Simulation summary

Task: estimate the DFT-HSE06 result for a (110)-oriented surface of CsCl-type rubidium iodide (18.5 Å film).
Answer: calculated band gap E_g 4.22 eV
As measured, bulk RbI (rocksalt, Fm-3m) has a band gap of 6.1 eV.

Q: What does DFT-PBEsol give for As3Ga4P (#160)?
A: The calculated maximum bandgap in the neighbourhood of the Fermi energy is 0.674 eV and the calculated HOMO-LUMO gap is 0.674 eV.
In experiments on As3Ga4P (alloy, F-43m), the band gap is 1.72 eV (film, photoluminescence).

Task: estimate the DFT-PBE result for a neutral phosphorus antisite on the antimony site in B2PSb (#156) (36-atom cell).
Answer: calculated maximum bandgap in the neighbourhood of the Fermi energy 0.497 eV and calculated HOMO-LUMO gap 0.497 eV

Task: estimate the DFT-PBE result for a (10-11)-oriented surface of CoRh (#166) (9.0 Å film).
Answer: average DOS within approximately ±0.2 eV of the Fermi level 1.454 states/eV per atom, spin polarization around the Fermi energy -19.18 % and maximum local spin moment 1.830 μ_B